DFT results

r2SCAN meta-GGA run on Cs2HgSe (No. 225) finished: volume = 40.3 Å³ per atom
HSE06 hybrid DFT run on CaAgI5Br (P1) finished: volume = 39.9 Å³ per atom
MACE-MPA-0 (machine-learned potential) run on MoAlB4 (P6/mmm) finished: volume = 8.7 Å³ per atom
N12 run on AgAl (P2/m) finished: volume = 16.5 Å³ per atom; vs lab value: AgAl (R-3m): volume 17.18 Å³/atom (diffraction)
PET-OMAD-S (machine-learned potential) run on Ba4Ca4Ga3Sn (P1) finished: volume = 35.0 Å³ per atom
r2SCAN meta-GGA run on Ag2SCl6 (C2/m) finished: volume = 23.1 Å³ per atom
vdW-DF2 run on C49-TiSi2 finished: volume = 15.5 Å³ per atom; vs lab value: TiSi2 (Fddd): volume 14.14 Å³/atom (diffraction)
optB88-vdW run on Sc3Bi2Se (Immm) finished: volume = 25.1 Å³ per atom
r2SCAN+SOC run on TiMo3Ga2C2 (No. 156) finished: volume = 13.2 Å³ per atom
SOGGA run on MgCdB4C4 (No. 10) finished: volume = 9.8 Å³ per atom
r2SCAN+rVV10 run on MgZnO2 (No. 115) finished: volume = 11.7 Å³ per atom
r2SCAN+D3(BJ)-ATM+SOC run on ScCu2Zn (No. 225) finished: volume = 14.2 Å³ per atom
r2SCAN+D3(BJ) run on GaAlTeS (No. 156), -2.4% (0001) biaxial strain finished: volume = 25.1 Å³ per atom
DFT (PBEsol) run on Ba4SrAu2S7O (No. 8) finished: volume = 25.4 Å³ per atom
MACE-MPA-0 (machine-learned potential) run on Fe2Cu3 (No. 139) finished: volume = 12.0 Å³ per atom
r2SCAN meta-GGA run on Ca2SnO4 (No. 64) finished: volume = 13.5 Å³ per atom; vs lab value: Ca2SnO4 (Pbam): volume 13.02 Å³/atom (diffraction)
MS1 run on Sc3C2 (P-3m1) finished: volume = 17.0 Å³ per atom
PET-OMat-S (machine-learned potential) run on K2CdZnP2 (No. 187) finished: volume = 27.1 Å³ per atom
PET-OMat-S (machine-learned potential) run on MnNi3S4 (No. 215) finished: volume = 17.2 Å³ per atom
DFT (PBEsol) run on Sn5Se4Te (No. 71) finished: volume = 27.2 Å³ per atom
r2SCAN+D3(BJ) run on Ba2CuZn (No. 160), pressure: 1.5 GPa finished: volume = 33.6 Å³ per atom
DFT (PBEsol) run on alpha-FeSi2 finished: volume = 12.2 Å³ per atom; vs lab value: volume 12.88 Å³/atom (diffraction)
DFT (PBEsol) run on GaBNP (No. 26) finished: volume = 11.7 Å³ per atom
r2SCAN+SOC run on CuAsS (No. 164), -1.6% (10-10) biaxial strain finished: volume = 18.9 Å³ per atom; vs lab value: unstrained CuAsS (Pnma): volume 19.37 Å³/atom (diffraction)
PET-OMAD-S (machine-learned potential) run on AgZnGaAl2 (No. 107) finished: volume = 18.2 Å³ per atom
HSE06 hybrid DFT run on cubic Si3N4, +1% (111) biaxial strain finished: volume = 8.3 Å³ per atom; vs lab value: unstrained Si3N4 (P63/m): volume 10.39 Å³/atom (200 K, diffraction)
PBEsol+D3(BJ) run on Li5BrI4 (I4/mmm) finished: volume = 23.4 Å³ per atom
r2SCAN+D3(BJ)-ATM+SOC run on Cu2InGaTe4 (No. 121) finished: volume = 28.4 Å³ per atom
r2SCAN meta-GGA run on BeZn3Se4 (No. 6), +2.4% (010) biaxial strain finished: volume = 22.0 Å³ per atom
r2SCAN+D3(BJ) run on LaFCl2 (No. 160) finished: volume = 24.0 Å³ per atom
HSE06 hybrid DFT run on Cd3SbCl3 (No. 6) finished: volume = 35.9 Å³ per atom
r2SCAN meta-GGA run on Sc3Au2Sn3 (No. 189) finished: volume = 21.3 Å³ per atom